First-principles data

PBEsol predicts that WC-type NbN (+2% uniaxial strain along [1-100]) has a N(E) within ~0.2 eV of EF of 0.119 states/eV per atom, an E(ε) − E(0) of 6.527 meV per atom and an applied uniaxial stress (σ > 0 for tension) of 9.997 GPa.
PBEsol gives ordered Ta0.25Nb0.75N (space group #44) (+1.2% biaxial strain in the (001) plane) a N(E) within ~0.2 eV of EF of 0.198 states/eV per atom, an E(ε) − E(0) of 6.366 meV per atom and an average in-plane stress (tensile positive) of 8.133 GPa.
r2SCAN predicts that half-Heusler BiNiTm has a N(E) within ~0.2 eV of EF of 2.950 states/eV per atom, a mean Fermi velocity ⟨vF⟩ of 0.545 10⁵ m/s, a spin polarization near EF of -92.45 % and a largest local spin magnetic moment μ_spin of 1.616 Bohr magnetons.
WC predicts that rock-salt PaC has a N(E) within ~0.2 eV of EF of 0.822 states/eV per atom and a mean Fermi velocity ⟨vF⟩ of 4.797 10⁵ m/s.
LDA gives WHfSi2 (space group #47) (at 3 GPa) a N(E) within ~0.2 eV of EF of 0.510 states/eV per atom and a mean Fermi velocity ⟨vF⟩ of 5.553 10⁵ m/s.
LDA predicts that ScCuO2 (space group #123) has a N(E) within ~0.2 eV of EF of 0.290 states/eV per atom and a mean Fermi velocity ⟨vF⟩ of 5.214 10⁵ m/s.
PBEsol predicts that AuV3 (space group #223) (on the lattice of V3Co) has a N(E) within ~0.2 eV of EF of 1.532 states/eV per atom and a largest local spin magnetic moment μ_spin of 0.000 Bohr magnetons.
LDA predicts that CuMnS2 (space group R-3m) (on the lattice of CuMnSe2) has a N(E) within ~0.2 eV of EF of 0.336 states/eV per atom, a mean Fermi velocity ⟨vF⟩ of 5.307 10⁵ m/s, a spin polarization near EF of 98.27 % and a largest local spin magnetic moment μ_spin of 3.910 Bohr magnetons.
LDA gives TiPd4AlI2 (space group Imm2) (-1.2% biaxial strain in the (001) plane) a N(E) within ~0.2 eV of EF of 0.783 states/eV per atom.
PBEsol gives GaTaP (space group #189) a N(E) within ~0.2 eV of EF of 0.458 states/eV per atom.
rev-vdW-DF2 gives CsCl-type AlSc a N(E) within ~0.2 eV of EF of 0.414 states/eV per atom, a polycrystalline shear modulus in the Voigt-Reuss-Hill approximation of 39.38 GPa, an E_Hill of 100.8 GPa, a C11 of 90.09 GPa, a C12 of 69.77 GPa and a C44 of 88.38 GPa.
PBE predicts that TiTaSi2 (space group Pmm2) has a N(E) within ~0.2 eV of EF of 0.411 states/eV per atom and a mean Fermi velocity ⟨vF⟩ of 6.150 10⁵ m/s.
PW91 predicts that TiMo3 (space group R-3m) has a N(E) within ~0.2 eV of EF of 0.794 states/eV per atom and a mean Fermi velocity ⟨vF⟩ of 5.384 10⁵ m/s.
WC gives AgAlO3 (space group #221) a N(E) within ~0.2 eV of EF of 0.236 states/eV per atom.
LDA predicts that α-Co (space group #194) (at 5 GPa) has a N(E) within ~0.2 eV of EF of 0.894 states/eV per atom, a spin polarization near EF of -51.27 % and a largest local spin magnetic moment μ_spin of 1.571 Bohr magnetons. Experimentally, Co (P63/mmc) at ambient pressure has an ordered moment of 1.71 μB (powder, for Co).
SCAN gives AlNbTiC (space group #164) a N(E) within ~0.2 eV of EF of 0.283 states/eV per atom.
r2SCAN gives Ni (space group Fm-3m) a N(E) within ~0.2 eV of EF of 1.276 states/eV per atom, a mean Fermi velocity ⟨vF⟩ of 3.451 10⁵ m/s, a spin polarization near EF of -77.49 % and a largest local spin magnetic moment μ_spin of 0.716 Bohr magnetons. In experiments on it, the ordered moment is 0.6 μB (fcc, for Ni, 0 K, neutron diffraction).
r2SCAN gives Ta4C3 (space group R3m) a N(E) within ~0.2 eV of EF of 0.203 states/eV per atom.
LDA predicts that ordered Hf0.5Ti1.5N (space group #38) has a N(E) within ~0.2 eV of EF of 0.481 states/eV per atom.
PBEsol gives a sheet of Ta4SeTe (+2.25% uniaxial strain in its plane, at right angles to a shortest lattice vector) a N(E) within ~0.2 eV of EF of 0.743 states/eV per atom.
WC+SOC gives ordered Hf0.5Zr0.5N (space group #123) a N(E) within ~0.2 eV of EF of 0.302 states/eV per atom and a mean Fermi velocity ⟨vF⟩ of 10.28 10⁵ m/s.
PBE gives InCu (space group #166) a N(E) within ~0.2 eV of EF of 0.401 states/eV per atom.
LDA predicts that PdAg2Ge (space group #156) (at 5 GPa) (remark: doubtful: the k-mesh, or the interpolation on it, may be too coarse) has a N(E) within ~0.2 eV of EF of 0.354 states/eV per atom and a mean Fermi velocity ⟨vF⟩ of 6.870 10⁵ m/s.
LDA gives Al2In3N2Sb3 (space group #44) a N(E) within ~0.2 eV of EF of 0.305 states/eV per atom.
PBE+D3 gives In7Sb (space group #187) (remark: doubtful) a N(E) within ~0.2 eV of EF of 0.509 states/eV per atom.
WC gives VNbCN (space group P3m1) a N(E) within ~0.2 eV of EF of 0.528 states/eV per atom and a mean Fermi velocity ⟨vF⟩ of 3.545 10⁵ m/s.
r2SCAN predicts that WAs2 (space group C2/m) (+3% uniaxial strain along [100]) has a N(E) within ~0.2 eV of EF of 0.416 states/eV per atom.
r2SCAN gives TiCsCl3 (space group #194) a N(E) within ~0.2 eV of EF of 0.465 states/eV per atom and a spin polarization near EF of 99.97 %.
LDA gives bcc Nb a N(E) within ~0.2 eV of EF of 1.534 states/eV per atom and a mean Fermi velocity ⟨vF⟩ of 5.538 10⁵ m/s.
RPBE gives Al2Ni (space group #71) (-2.4% biaxial strain in the (001) plane, other dimensions held) a N(E) within ~0.2 eV of EF of 0.281 states/eV per atom, a mean Fermi velocity ⟨vF⟩ of 7.405 10⁵ m/s, an E(ε) − E(0) of 13.49 meV per atom and an average in-plane stress (tensile positive) of -6.548 GPa.
revPBE+D3(BJ) predicts that Cd3PSb (space group #156) (at 2 GPa) has a N(E) within ~0.2 eV of EF of 0.257 states/eV per atom.
PBEsol predicts that Ga4NPAs2 (space group #160) (on the lattice of Al4NPAs2) has a N(E) within ~0.2 eV of EF of 0.071 states/eV per atom.